Simulation summary

formula	space group	case	theory	remark	result	expt.
Li2Mg4S5	P-3m1	species: H2O O2	DFT-r2SCAN	-	negative of the reaction energy for H2O uptake 0.85 eV per molecule; gravimetric H2O uptake in the first step 13.3 %; negative of the reaction energy for O2 uptake 5.18 eV per molecule; gravimetric O2 uptake in the first step 23.6 %	-
LiInHfBr6	R3	gap: HSE06, wavelength: 589, thickness: 500	an independent-particle absorption spectrum (r2SCAN, shifted to HSE06's gap)	-	Abbe value 13.0	-
double perovskite Sr2ScTaO6	P2_1/c	-	DFT-PBEsol	-	static k value 34.9	-
LiSbO3	R3c	-	DFT-r2SCAN	-	high-frequency dielectric constant 3.92; frequency of the lowest Γ-point optical mode 213 cm⁻¹; maximum zone-center phonon frequency with LO-TO splitting 826 cm⁻¹; lowest IR-active phonon frequency 215 cm⁻¹; static birefringence Δn(0) 0.83	-
alpha-Li3N	-	-	DFT (LDA)	-	E_form -0.56 eV/atom	formation enthalpy = -164.6 kJ/mol (298 K)
ordered Hf1.5Zr0.5PbC	P3m1	-	DFT-r2SCAN	-	hyperbolic bandwidth 0.00 eV; C* (CIE L*C*h) 1; lightness index L* 76; CIE a* -1; b* 0.00; plasma energy (minimum over polarisation directions) 2.48 eV	-
CdGa2Se4	R-3m	-	r2SCAN+D4	-	CBM effective mass 0.13 m_e	CdGa2Se4 (I-4): electron mass = 0.14 m_e (single crystal, 13 K, analysis of measured exciton spectra)
ordered CsZnAs0.5P0.5	P-6m2	-	r2SCAN+rVV10	-	density ρ 4.81 g/cm3; E_compound − E_competing phases 9 meV atom⁻¹; cohesive energy 2.48 eV/atom	-
Tm2AgGe2	P4/mbm	-	a learned potential, quasi-harmonic to first order, on a structure that the potential relaxed and DFT didn't	-	αL (directional avg., 300 K, ML potential) 14.2 10⁻⁶/K; Grüneisen γ (300 K, ML potential) 1.92; thermal pressure coefficient αK_T at 300 K (MLIP) 3.75 MPa/K; MLIP-predicted coefficient of thermal expansion αa at 300 K 20.8 10⁻⁶/K; linear thermal expansivity parallel to b at T = 300 K (machine-learned force field) 20.8 10⁻⁶/K; coefficient of linear thermal expansion parallel to c at 300 K (machine learning force field) 1.1 10⁻⁶/K	-
Ni3CoO6	R3	-	r2SCAN+U	-	atomic volume 9.0 Å^3/atom	-
CaLa3ON3	R3m	-	G0W0@r2SCAN	-	minimum direct gap from r²SCAN-based G₀W₀ 2.15 eV; energy of the minimum direct gap above Eg in r²SCAN-based G₀W₀ 0.02 eV	-
Na3BN2	I4/mmm	-	DFT-HSE06	-	calculated VBM–CBM gap 2.18 eV	-
NaAgIn4Pb	P4/mmm	-	PBEsol with the coupling to phonons	-	electronic specific heat coefficient γ 13.46 mJ/(mol K²)	-
NbOCl2	C2	-	derived from perturbation theory for the dielectric response (r2SCAN)	-	greatest of the three principal refractive indices 2.46; maximum principal value of the niobium Born effective charge tensor 8.23 e	-
MoPt	Pmma	-	r2SCAN, for the best-conducting or the mean polarisation	-	energy of the first plasmon for the polarisation of highest conductivity or averaged over polarisations 12.81 eV	-
NbB2	R-3m	-	DFT-r2SCAN	-	E_form -0.68 eV/atom	NbB2 (P6/mmm): formation enthalpy = -251 kJ/mol, or -0.8671 eV/atom (298 K)
Mg2TiO4	P4_122	-	DFT-r2SCAN	-	clamped-ion permittivity ε∞ computed with the r2SCAN functional 3.79	-
AgAlSiTe4	I-4	-	DFT-r2SCAN	-	density ρ 4.98 g/cm3; E_compound − E_competing phases 7 meV atom⁻¹; cohesive energy 3.17 eV/atom	-
Ni2TaTe3	P2_1/m	-	r2SCAN+rVV10	-	density ρ 8.28 g/cm3; E_compound − E_competing phases 0 meV atom⁻¹; cohesive energy 4.66 eV/atom; electronic DOS g(EF) 0.38 per eV per atom	-
BaHgAsH	R3m	-	DFT-HSE06	-	E_form -0.38 eV/atom	-
cubic LaOF	F-43m	temperature: 300	DFT-r2SCAN	-	proportion of κL due to wave-like phonon tunnelling at 300 K (Boltzmann equation, r2SCAN) 3 %; fractional four-phonon contribution to the inverse lifetime of heat-carrying phonons at 300 K from Boltzmann transport theory at the r2SCAN level 6 %	-
MgAl4	P6_3/mmc	-	r2SCAN+rVV10	-	magnetic moment per atom 0.00 μ_B/atom	-
Zr4Cu3	P6/mmm	-	DFT-PBE	-	magnetic moment per atom 0.00 μ_B/atom	-
Lu2TaMoC4	R-3m	-	linear response in PBEsol	-	λep 1.09	-
DyWN2	C2/m	-	DFT-r2SCAN	-	atomic volume 12.0 Å^3/atom	-
LiMg2Sn2	I4/mmm	-	DFT-PBE	-	E_form -0.17 eV/atom	-
chalcopyrite AgInS2	-	-	a calculation of effective masses (r2SCAN on HSE06's structure, without spin-orbit coupling)	-	average effective mass of holes 0.86 m_e; m*_DOS,e 0.14 m_e; smallest principal value of the conduction-band effective mass tensor 0.14 m_e; m*e along the heaviest axis 0.16 m_e; energy separation to the next conduction band at the CBM 2.33 eV; hole DOS mass 0.95 m_e	-
Tl2SrCl4	I4/mmm	-	r2SCAN+rVV10	-	atomic volume 28.2 Å^3/atom	-
half-Heusler LuNiBi	F-43m	-	HSE06 with spin-orbit coupling	-	bandgap calculated using HSE06 with SOC 0.09 eV; signed inversion gap at the HSE06 level (positive if normal, negative if inverted) 0.81 eV; topologically nontrivial band gap calculated with HSE06 0.00 eV	-
Mg2Ru2Ge	I4/mmm	-	DFT-r2SCAN	the magnetic order is undecided	maximum atomic magnetic moment μ_max 0.32 Bohr magnetons; spontaneous magnetization 0.10 T; magnitude of the spin polarization at the Fermi level 66 %; energy by which FM order is favored over the best competing order 2 meV per magnetic atom	-
RhSbS	P213	-	r2SCAN+rVV10	-	CBM effective mass 2.27 m_e	-
BaZn2P2	I4/mmm	-	DFT-r2SCAN	-	atomic volume 21.3 Å^3/atom	volume = 21.37 Å³/atom (diffraction)